First-principles data

CoAuCu₄Sn₆ intermetallic (P-3m1), at 20 gigapascals | r2SCAN meta-GGA | volume: 16.4 Å³/atom
PbCoS₂ (lead cobalt sulfide) (P4/nmm), ferromagnetic | r2SCAN meta-GGA | density of states within about 0.4 eV of the Fermi level: 0.473 states/eV per atom | spin polarisation near the Fermi level: -34.93 %
Co₃Cu₂Al intermetallic (C2/m) | SOGGA11 | density of states within about 0.2 eV of the Fermi level: 1.234 states/eV per atom | spin polarisation near the Fermi level: -52.33 % | largest spin moment on one atom: 1.414 μB
W3Au (Pm-3n), +0.8% uniaxial strain along [111] | r²SCAN+SOC | volume: 16.0 Å³/atom
PbSnO3 (R3c) | TASK | computed band gap: 2.81 eV; vs experimental value: PbSnO3 (Fd-3m): band gap 2.8 eV (powder, UV-vis diffuse reflectance)
VGeO₄ (I-4) | r2SCAN meta-GGA | bulk modulus: 18 GPa
Mo₂HfSi₃C₆ (P3m1) | DFT (PBEsol) | formation energy: 0.08 eV/atom
Rh5Sn3 (Cmmm), -3.6% biaxial strain in the (001) plane | HLE17 | computed band gap: 0.00 eV